1. strontium tungsten oxide Sr3WO6 (Fm-3m, No. 225), P = 3 GPa: DFT (r2SCAN) average electron effective mass 0.80 m₀
2. platinum lead germanide Pt2PbGe2 (P6_3/mmc, No. 194): hybrid DFT (HSE06) atomic volume 19.6 Å³ per atom
3. NbPtS2Te2 (P2/m, No. 10): r²SCAN+rVV10 (remark: doubtful: it relaxed to a cell whose proportions differ from the given one's by over 8%) atomic volume 24.3 Å³ per atom
4. tungsten aluminum carbide W2AlC (P6_3/mmc, No. 194): hybrid DFT (HSE06) bulk modulus 231 GPa
5. palladium telluride Pd3Te8 (R-3, No. 148), uniaxial ε_[0001] = +2.4%, ε_⊥ = 0: AM05 calculated E_g 0.00 eV
6. C18H12N4 (P-1, No. 2), P = 1 GPa: HSE06+D3 lattice constant a 6.298 angstrom, unit cell dimension b 7.307 angstrom, unit cell dimension c 7.910 angstrom, D_calc 1.386 g/cm³, mean nearest-neighbour distance 1.139 angstrom, smallest first-neighbour distance of hydrogen 1.080 angstrom; vs experiment: C18H12N4 (P-1): a = 6.389, b = 7.608, c = 8.311 Å (single crystal, 295 K, single-crystal X-ray diffraction, on the paper's own axes)
7. LiBaAgHfS4 (P-42c, No. 112): PBEsol0 calculated E_g 3.38 eV
8. palladium platinum silicide PdPt3Si4 (Cm, No. 8): HISS calculated E_g 0.00 eV
9. cadmium lead sulfide Cd2PbS3 (I4/mmm, No. 139): SevenNet-l3i5 (machine-learned potential) atomic volume 23.0 Å³ per atom
10. Pb3O4 (Pbam): r²SCAN+rVV10 calculated min. direct gap 1.907 eV
11. molybdenum chromium germanide MoCr2Ge (Ama2, No. 40): MACE-MPA-0 (machine-learned potential) bulk modulus 209 GPa
12. lead cadmium tin selenide Pb2Cd2SnSe5 (P-1, No. 2), P = 1 GPa: HSE12s calculated E_g 0.83 eV